Compound; Space group; experiment; Functional; V/N [Å^3/atom]
cubic lithium caesium sulphate; F-43m; CsLiSO4 (Pnma): volume = 16.25 Å³/atom (diffraction); r²SCAN; 17